DFT results

- L12 PdCu3: DFT (PBE) volume 12.9 Å³ per atom [measured: volume 12.56 Å³/atom (diffraction)]
- tetragonal Cd12Ge17B8O58 in P-4: r2SCAN+D3 volume 11.0 Å³ per atom [measured: volume 11.02 Å³/atom (293 K, diffraction)]